Within TASK, the Hg_Al defect (site 4 of 6) in trigonal Al6P3AsSb2 [P3m1] (sublattice concentration 1/18) (remark: doubtful: the moment doesn't fit the electron count, so bands are partly filled on this k-mesh) is found to have a computed widest DOS gap near the Fermi level EF of 0.534 eV and a computed energy of the lowest unoccupied state relative to the highest occupied state of 0.000 eV.

Within r2SCAN, the Be_Bi defect in anti-ThCr2Si2-type La2BiO2 (sublattice concentration 1/5) is found to have a N(E) within ~0.4 eV of EF of 0.138 states/eV per atom.

Within HSE06, FrMnBr3 [P63/mmc] (remark: not the ground state) is found to have a largest atomic spin magnetic moment of 4.660 Bohr magnetons.

Within PBEsol, a neutral H interstitial in PdAl6Ge2 [P31m] (27-atom cell, from the pure elements) is found to have an energy of formation of 0.4 eV.

Within WC, a tetragonal CsBr2(110) slab [I4/mmm] (t_film = 6.9 Å) is found to have a CBM depth below vacuum of 3.4 eV.

a cubic CuPtSb(110) slab [F-43m] (t_film = 12.9 Å) was studied in r2SCAN, where its vacuum work function equals 4.8 eV.

The (010) surface of LuNi [Pnma] (4.0 Å film) was studied in PBEsol+DMFT, where its maximum PM-phase persistent d-shell moment equals 0.026 Bohr magnetons and its highest instantaneous on-site magnetic moment of the d electrons equals 0.975 Bohr magnetons.

monoclinic Mg6S5Se [C2/m] was studied in HSE12s (remark: doubtful), where its electron band mass equals 0.33 m_0.

Within HSE06, monoclinic Mg4AuCu2Al [C2/m] is found to have a computed E_gap of 0.0 eV.

Within PBEsol, tetragonal FeCo4Al5 [P4/mmm] is found to have a min. optical phonon freq. at Γ (imag. as negative) of 111.4 1/cm.

cubic Sr7PbO8 [Fm-3m] was studied in vdW-DF-C09 (remark: doubtful: it includes the strain energy of another functional's geometry), where its ΔHf equals -2.9 eV per atom.

The B_Ge defect in tetragonal NaGaGeS4 [I-4] (sublattice concentration 1/4) was studied in PBEsol, where its total spin moment ms of the cell equals 1 Bohr magnetons and its largest atomic spin magnetic moment equals 0.104 Bohr magnetons.

Within SevenNet-0 (machine-learned potential), tetragonal Pt8Sb [I4/mmm] is found to have an elastic stiffness coefficient c44 of 43.16 GPa, a Poisson's ratio νH in the Hill approximation of 0.442, a longitudinal wave speed cL in a polycrystal of 3.629 km/s, a transverse sound velocity vt of the polycrystalline aggregate of 1.170 km/s and a θD from the mean sound velocity of 156.7 K.

A (100) film of PdAu2Sn6 (film thickness ~10 Å, plane indexed on the ordered lattice, In replacing the outermost Sn atoms) was studied in PBEsol, where its computed E_gap equals 0.0 eV.

Within rVV10, the Pb_Sn defect (next to 3 S and 3 Se) in trigonal NbSn4S8Se2 [P-3m1] (sublattice concentration 1/16) is found to have an energy of substitution of 1.2 eV.

monoclinic Sn4Ge4SeSTe6 [Cm] was studied in rev-vdW-DF2, where its computed E_gap equals 0.2 eV.

Within N12, a vanadium dopant on a Cu site in chalcopyrite copper gallium telluride [I-42d] (sublattice concentration 1/10) is found to have a total spin moment ms of the cell of 3.927 Bohr magnetons and a largest atomic spin magnetic moment of 2.598 Bohr magnetons.

Within r2SCAN+SOC, a monoclinic Au2Ag7Ga2(010) slab [C2/m] (t_film = 4.0 Å) (remark: doubtful: it includes the strain energy of another functional's geometry) is found to have a surface energy of 1.1 J/m².

anti-PbCl2-type rubidium telluride was studied in HSE06, where its computed lowest direct bandgap equals 2.496 eV.

Within r2SCAN, monoclinic tungsten diarsenide [C2/m] is found to have a cell length a of 9.078 Å, a unit-cell parameter b of 3.348 Å and a c-axis length of 7.714 Å. In experiments on it, a = 9.079, b = 3.318, c = 7.692 Å (on the paper's own axes).

Within CAM-B3LYP, the neutral V_S defect in tetragonal Pt2SSe [P-4m2] (cell size N_atoms = 32) is found to have a computed widest DOS gap near the Fermi level EF of 3.630 eV and a computed energy of the lowest unoccupied state relative to the highest occupied state of 3.630 eV.

The (110) surface of Ir4Co [I4/m] (12.6 Å film) was studied in r2SCAN, where its N(E) within ~0.2 eV of EF equals 1.027 states/eV per atom, its spin polarisation in the vicinity of the Fermi level equals -25.86 % and its largest atomic spin magnetic moment equals 1.896 Bohr magnetons.

Within r2SCAN, the (100) surface of Ba2YTaO6 [I4/m] (5.9 Å film) is found to have a surface energy of 1.1 J/m².

The (001) surface of Ta4In [I4/m] (3.5 Å film) was studied in r2SCAN+SOC, where its vacuum work function equals 3.5 eV.

Within HSEsol, a tetragonal Rb3O4F(100) slab [I4/mmm] (t_film = 6.1 Å) is found to have a vacuum work function of 4.1 eV.

Within HSE06, TiCu2Ge [P4/mmm] is found to have an elastic stiffness coefficient c33 of 160.4 GPa, an elastic stiffness coefficient c44 of 64.96 GPa and a Poisson's ratio νH in the Hill approximation of 0.311.

The neutral V_Te defect in monoclinic SnZnSeTe [Cm] (cell size N_atoms = 36) was studied in r2SCAN+rVV10, where its mean outward displacement of first-shell atoms from the defect site equals 0.505 Å and its largest displacement magnitude among host-lattice atoms equals 0.893 Å.

Within PBEsol, the neutral V_Cu defect (next to 3 Al and 6 Ce) in hexagonal CeCuAl [P-62m] (cell size N_atoms = 27) is found to have a N(E) within ~0.4 eV of EF of 2.867 states/eV per atom, a spin polarisation in the vicinity of the Fermi level of 35.46 %, a total spin moment ms of the cell of 4.689 Bohr magnetons and a largest atomic spin magnetic moment of 0.533 Bohr magnetons.

orthorhombic CaNi2P4 [Fddd] was studied in HSE06, where its N(E) within ~0.4 eV of EF equals 0.258 states/eV per atom.

Within r2SCAN+SOC, a tetragonal Nb2Sn(001) slab [I4/mmm] (t_film = 4.5 Å) is found to have a surface energy of 2.7 J/m².

Within HSE03, a tetragonal AgZn2BO4(100) slab [I-42m] (t_film = 4.7 Å) is found to have a computed E_gap of 2.3 eV.

an orthorhombic MoRh2(100) slab [Pnma] (t_film = 9.4 Å) was studied in r2SCAN+D3(BJ), where its vacuum work function equals 4.7 eV.